Sn2HgCdS4 in I-42m by MACE-MPA-0 (machine-learned potential) => lowest zone-center optical phonon frequency (negative if imaginary) 28.50 cm-1
SnK2SeTe in P2_1/m by HSE06 => volume 39.9 Å³ per atom
FeNaS2 in I-42d, with the lattice vectors of AgFeS2 by HSE06 => net magnetic moment μ 0.00 μB/atom
C14H8O2 in P2_1/c, under 1 GPa pressure by PET-OMat-S+D3(BJ) (machine-learned potential) (remark: doubtful: it relaxed to a cell whose proportions differ from the given one's by over 8%) => volume 8.9 Å³ per atom; vs lab value: C14H8O2 (P21/c) at ambient pressure: volume = 10.00 Å³/atom (diffraction)
AuLiKFrTe2 in P3m1 by BEEF-vdW => volume 36.7 Å³ per atom
SnRb2ClBr5 in I4mm by rSCAN => theoretical minimum vertical band gap 1.957 eV
Ga2Zn2MgSr in P-3m1 by OFR2 (remark: doubtful: it includes the strain energy of another functional's geometry) => ΔEf -0.32 eV atom⁻¹
ZnCu2Ca2 in Immm, with the lattice vectors of Ca2Ru2Zn by r2SCAN => density of states N(E) averaged over approximately EF ± 0.2 eV 0.580 states/eV per atom